triclinic Mg4SrAsP7 [P1, #1]
functional: DSH
theoretical VBM–CBM gap: 1.50 eV

orthorhombic scandium orthophosphate [Cmmm, #65], in the ScSbO4 lattice
functional: r2SCAN
theoretical VBM–CBM gap: 0.63 eV
experimental value: unstrained ScPO4 (I41/amd): optical gap 7.0 eV (single crystal, excitonic)

triclinic InAgP2Se5S [P1, #1]
functional: HSE06+D3
theoretical VBM–CBM gap: 1.70 eV

trigonal ordered Mg0.25Cd0.75Te [P3m1, #156], uniaxial strain ε = +1% along [1-100]
functional: LDA
theoretical VBM–CBM gap: 0.71 eV

tetragonal PTO, uniaxial strain ε = +2% along [100]
functional: GW (G0W0@PBEsol)
theoretical VBM–CBM gap: 3.71 eV

monoclinic Al3InSc2N6 [Pm, #6]
functional: evGW0@r2SCAN
theoretical VBM–CBM gap: 3.00 eV

orthorhombic ordered Hf0.75Zr0.25N [Pmm2, #25], in the Hf3TiN4 lattice
functional: HSE03+SOC
theoretical VBM–CBM gap: 0.00 eV

rhombohedral strontium nitride bromide [R3m, #160], in the Ca2NBr lattice
functional: GW (G0W0@r2SCAN)
theoretical VBM–CBM gap: 2.97 eV

cubic K2CsP [Fm-3m, #225]
functional: HSEsol
theoretical VBM–CBM gap: 1.81 eV

orthorhombic TaBa2ScO6 [Amm2, #38]
functional: r2SCAN
remark: doubtful: two programs disagree under PBEsol
theoretical VBM–CBM gap: 1.93 eV
experimental value: TaBa2ScO6 (Fm-3m): band gap 4.66 eV (powder, diffuse reflectance)

cubic Zn2CdZr [F-43m, #216]
functional: HSE06
theoretical VBM–CBM gap: 0.00 eV

cubic PtYbSb [F-43m, #216]
functional: r2SCAN
theoretical VBM–CBM gap: 0.00 eV

tetragonal ordered In0.75Al0.25P [I-42m, #121]
functional: TASK
theoretical VBM–CBM gap: 2.46 eV
experimental value: In0.75Al0.25P (alloy, P63mc): band gap 2.05 eV (nanostructure, 300 K, cathodoluminescence)

barium metal-I, (001) plane strained biaxially by +1.5%
functional: r2SCAN
theoretical VBM–CBM gap: 0.00 eV
experimental value: unstrained Ba (Im-3m): band gap 0 eV (a metal, no gap)

tetragonal SrNa2SbF [P4/mmm, #123]
functional: MS2
theoretical VBM–CBM gap: 1.21 eV

ScAgSe2 [R3m], +3% uniaxial strain along [0001]
functional: LDA
theoretical VBM–CBM gap: 0.39 eV